{"compound": "Pt16Si9Zn2", "space_group": "P1", "system": "dopants close together", "method": "HSE06 hybrid DFT", "density of states within about 0.4 eV of the Fermi energy [states/eV per atom]": 0.172}
{"compound": "SiSn", "space_group": "Pmna", "system": "(100) surface, 4.2 Å film with H-terminated surfaces", "method": "HSEsol+SOC", "remark": "doubtful: this k-mesh is coarse for a metal", "VBM depth below vacuum [eV]": 5.34}
{"compound": "Ba3Bi2Na3Sb", "space_group": "P31m", "method": "r2SCAN meta-GGA", "a-axis length [Å]": 8.630, "cell length c [Å]": 5.121}
{"compound": "InGaS3", "space_group": "P61", "method": "DD-r²SCANH", "computed largest gap near EF [eV]": 3.776, "computed gap between the highest occupied and lowest unoccupied levels [eV]": 3.776, "measured": "band gap = 2.73 eV (imaging spectroscopic ellipsometry)"}
{"compound": "Fe2RuZr3", "space_group": "P4/mmm", "system": "(101) surface, t_film = 6.0 Å", "method": "DFT (PBEsol)", "electron work function [eV]": 3.83}
{"compound": "Rh4SbZn3", "space_group": "I4/mmm", "system": "(100) surface, t_film = 6.5 Å", "method": "r²SCAN+D3(BJ)", "computed bandgap energy [eV]": 0.00}
{"compound": "AgAlSe2", "space_group": "R-3m", "system": "(10-10) surface, t_film = 6.4 Å", "method": "DFT (PBEsol)", "surface energy [J/m2]": 0.25}
{"compound": "AuBaGe", "space_group": "P213", "method": "SOGGA", "density of states within about 0.4 eV of the Fermi energy [states/eV per atom]": 0.491}
{"compound": "As2Mg2Sr", "space_group": "P-3m1", "system": "(11-20) surface, t_film = 4.4 Å", "method": "DFT-LDA", "remark": "doubtful: it includes the strain energy of another functional's geometry", "surface energy [J/m2]": 0.82}
{"compound": "MgO3Ti", "space_group": "P-1", "system": "neutral Ti vacancy (V_Ti), 30-atom supercell, referenced to the pure elements", "method": "r2SCAN meta-GGA", "formation energy E_f [eV]": 15.82}
{"compound": "Y5ScSb6", "space_group": "C2/m", "system": "Te substituting for Sb (site 2 of 2), 1 in 18", "method": "BLYP", "remark": "doubtful: it includes the strain energy of another functional's geometry", "energy of substitution [eV]": -0.73}
{"compound": "AlLu3N", "space_group": "Pm-3m", "method": "DFT (PBEsol)", "atomic volume [A^3/atom]": 19.2}
{"compound": "CrGaInO6Sc", "space_group": "R3", "method": "r2SCAN meta-GGA", "bulk modulus B0 [GPa]": 205}
{"compound": "Sc2TaNbGe2", "system": "(001) film, about 15 Å thick, with Ti for the outermost Sc", "method": "HISS", "magnetization M [Bohr magnetons per atom]": 0.36}
{"compound": "Pd6Sn2Si", "space_group": "P-62m", "system": "(10-10) surface, 18.0 Å film", "method": "DFT (PBEsol)", "surface energy [J/m2]": 1.42}
{"compound": "In4GaAl2P7", "space_group": "Imm2", "system": "Se substituting for P (site 3 of 7), 1 in 14", "method": "DFT (PBEsol)", "energy of substitution [eV]": 0.42}
{"compound": "Y2Pd6P3", "space_group": "P31m", "method": "HISS", "density of states within about 0.4 eV of the Fermi energy [states/eV per atom]": 0.355}
{"compound": "BaBi2O4", "space_group": "R-3m", "system": "nanosheet, 3-layer", "method": "TASK", "VBM depth below vacuum [eV]": 4.45}
{"compound": "Cd2HgTe3", "space_group": "Cmc21", "system": "(110) surface, t_film = 13.8 Å", "method": "DFT (PBEsol)", "computed minimum direct energy gap [eV]": 1.036}
{"compound": "Fe3Ni2Y", "space_group": "P6/mmm", "system": "neutral Y vacancy (V_Y), 36-atom supercell, referenced to the pure elements", "method": "r²SCAN+rVV10", "formation energy E_f [eV]": 4.54}
{"compound": "FeSe2Tl", "space_group": "C2/m", "method": "r²SCAN+SOC", "remark": "not the ground state; doubtful", "computed bandgap energy [eV]": 0.00, "measured": "band gap = 0.68 eV (electrical conductivity vs temperature)"}
{"compound": "Ga3Mn2Ti", "system": "slab model of the (100) surface, thickness ≈ 8 Å, indexed as {110} in the underlying tetragonal cell, Zn substituted for the outermost Ga", "method": "DFT (PBEsol)", "remark": "doubtful", "magnetization M [Bohr magnetons per atom]": 0.85}
{"compound": "Ag2Au", "space_group": "Immm", "method": "r²SCAN+SOC", "density of states within about 0.2 eV of the Fermi energy [states/eV per atom]": 0.252, "average vF [10⁵ m/s]": 12.06}
{"compound": "Hf2PdSi2", "space_group": "Immm", "method": "MS0", "remark": "doubtful: it includes the strain energy of another functional's geometry", "E_f [eV per atom]": -0.79}
{"compound": "O3VZn", "space_group": "Pnma", "system": "(001) surface, t_film = 7.5 Å", "method": "r2SCAN meta-GGA", "density of states within about 0.2 eV of the Fermi energy [states/eV per atom]": 0.196, "spin polarization ratio near the Fermi energy [%]": 100, "maximum local spin moment [μ_B]": 1.358}
{"compound": "AlAuS2", "space_group": "P2/c", "system": "(010) surface, t_film = 14.1 Å", "method": "DFT-LDA", "VBM depth below vacuum [eV]": 5.55}
{"compound": "HfTe3", "space_group": "P21/m", "method": "rVV10", "density of states within about 0.4 eV of the Fermi energy [states/eV per atom]": 0.334}
{"compound": "CmPd3", "system": "slab model of the (111) surface, ~7 Å thick, outermost Cm replaced by Pb", "method": "HSE06 hybrid DFT", "remark": "doubtful", "electron work function [eV]": 4.36}
{"compound": "MoN2Zr", "space_group": "Pnma", "system": "C at the N position (C_N) (next to 3 Mo and 3 Zr), on 1 of 16 sublattice sites", "method": "HSEsol", "density of states within about 0.4 eV of the Fermi energy [states/eV per atom]": 0.202}
{"compound": "Au3V", "space_group": "P4/nmm", "system": "(100) surface, t_film = 7.8 Å", "method": "r2SCAN meta-GGA", "electron work function [eV]": 4.66}
{"compound": "As3Ga5PSb", "space_group": "Cm", "method": "DFT (PBEsol)", "atomic volume [A^3/atom]": 23.2}
{"compound": "BaCa2P2", "space_group": "P-3m1", "system": "neutral Ca vacancy (V_Ca), calculated in a cell of 45 atoms", "method": "r²SCAN+D3(BJ)-ATM", "computed largest gap near EF [eV]": 1.484, "computed gap between the highest occupied and lowest unoccupied levels [eV]": 0.133}